DFT results

NiTiSi [P6_3mc] | DFT-PBEsol | volume per atom: 13.1 Å³ per atom [measured: NiTiSi (Pnma): volume = 13.19 Å³/atom (diffraction)]
AlPt3 [Pm-3m], under biaxial strain of -1.2% in the (001) plane | DFT (r2SCAN) | volume per atom: 14.5 Å³ per atom
AsSAt [P2_1/m] | DFT-PBEsol | volume per atom: 29.9 Å³ per atom
Al2GaN3 [P3m1] | PET-OMat-S (machine-learned potential) | volume per atom: 11.0 Å³ per atom
La2Rh [R-3m] | vdW-DF-C09 | volume per atom: 29.2 Å³ per atom
Sn2PtPdS8 [P-1], under biaxial strain of +3.6% in the (100) plane | HSE06+D3(BJ) | volume per atom: 20.4 Å³ per atom
CdPdCaBa [R3m] | DFT-PBEsol | volume per atom: 30.7 Å³ per atom
VN [I4_1md] | optPBE-vdW | volume per atom: 8.7 Å³ per atom [measured: VN (Fm-3m): volume = 8.77 Å³/atom (diffraction)]
Zn3Ir6Mo2Cr [Cmmm] | DFT-PBEsol | volume per atom: 13.8 Å³ per atom
PtMg3Si3Ge2 [P-62m] | r²SCAN+rVV10 | volume per atom: 17.0 Å³ per atom
TaGe2 [P6_222] | r²SCAN+SOC | volume per atom: 16.0 Å³ per atom [measured: volume = 15.79 Å³/atom (diffraction)]
TiP [Fm-3m] | optB88-vdW | volume per atom: 15.6 Å³ per atom
CuNa2SiS2Se2 [Fmm2] | hybrid DFT (HSE06) | volume per atom: 23.8 Å³ per atom
Cs2As2TeSSe4 [P1] | PET-MAD-S 1.6 (machine-learned potential) | volume per atom: 34.5 Å³ per atom
GaRhZnTi [I-4m2] | DFT (r2SCAN) | volume per atom: 14.2 Å³ per atom
Zr3C [Immm] | MACE-MPA-0 (machine-learned potential) | volume per atom: 19.0 Å³ per atom